DFT results

Q: What does DD-RSH-CAM give for K3ScH2F4 (C2/m, no. 12)?
A: The calculated band gap is 8.26 eV.

Task: estimate the HISS result for Y6Rh5Cu (Cmmm, no. 65).
Answer: calculated band gap 0.00 eV

Q: What does WC give for the (101) surface of Ti2Ge (I4/mcm) (15.6 Å film)?
A: The calculated band gap is 0.00 eV.

Task: estimate the PBEsol result for MnRu2As (Fm-3m, no. 225).
Answer: calculated band gap 0.00 eV

Task: estimate the HSE06 result for the (100) surface of ordered PbSe0.5Te0.5 (I41/amd, no. 141) (15.7 Å thick).
Answer: calculated band gap 1.02 eV
As measured, bulk PbSe0.5Te0.5 (alloy, Fm-3m) has a band gap of 0.3 eV (300 K, optical gap).

Q: What does HSE06 give for the (010) surface of ScZr5Rh6 (Cmmm, no. 65) (13.8 Å thick)?
A: The calculated band gap is 0.00 eV.

Task: estimate the LDA result for the (11-20) surface of TiV2NiSi2 (R-3m, no. 166) (7.4 Å thick).
Answer: calculated band gap 0.00 eV

Q: What does WC give for BaSrSeTe (R3m, no. 160)?
A: The calculated band gap is 1.60 eV.

Q: What does HSE06 give for the (100) surface of Fe2PdNi (I4/mmm, no. 139) (9.0 Å thick)?
A: The calculated band gap is 0.00 eV.

Q: What does PBEsol give for a (110) film of Ta8Zn (about 14 Å thick, with Zr for the outermost Ta)?
A: The calculated band gap is 0.00 eV.

Q: What does HISS give for the (010) surface of Lu2S2Te (Immm, no. 71) (10.4 Å thick)?
A: The calculated band gap is 3.19 eV.

Q: What does HSE06 give for the (001) surface of CoGa2 (Cmcm, no. 63) (12.1 Å thick)?
A: The calculated band gap is 0.00 eV.

Q: What does PBEsol+DMFT give for TaMn4Al3 (P4/mmm, no. 123)?
A: The calculated band gap is 0.00 eV.

Task: estimate the LDA result for a two-dimensional (2D) nanosheet of Pd2Te2SeS (P3m1, no. 156) (1L).
Answer: calculated band gap 0.00 eV

Q: What does LAK give for Ba2Mg6Si3 (P-62m, no. 189)?
A: The calculated band gap is 0.00 eV.

Task: estimate the PBEsol+DMFT result for Hf2FeCo6 (C2/m).
Answer: calculated band gap 0.00 eV

Task: estimate the vdW-DF-cx result for Cs2La2SnPbF12 (P3, no. 143).
Answer: calculated band gap 4.28 eV

Task: estimate the r2SCAN result for the (11-20) surface of GaAl3N3As (P3m1, no. 156) (6.5 Å thick).
Answer: calculated band gap 1.15 eV

Q: What does HSE06 give for the (110) surface of NbRu3Ge2 (P4/mmm) (8.5 Å film)?
A: The calculated band gap is 0.00 eV.

Task: estimate the HSE06 result for Rh3Ga2Al2 (R-3m, no. 166).
Answer: calculated band gap 0.00 eV

Task: estimate the HSE06 result for the (100) surface of CsNaTe (P4/nmm) (5.2 Å film).
Answer: calculated band gap 2.34 eV

Q: What does HSE06 give for ScYAsBi (R3m)?
A: The calculated band gap is 0.00 eV.

Q: What does HSE06 give for the (100) surface of Pd7ZnSb2As2 (I4/mmm) (8.0 Å film)?
A: The calculated band gap is 0.00 eV.

Q: What does HSE06 give for the (10-10) surface of Y3PdIn2Al3 (P-62m, no. 189) (6.2 Å thick)?
A: The calculated band gap is 0.00 eV.